First-principles data

Q: What does r²SCAN+rVV10 give for B1 BaSe?
A: The static permittivity is 12.
In experiments on it, the static permittivity is 10.7.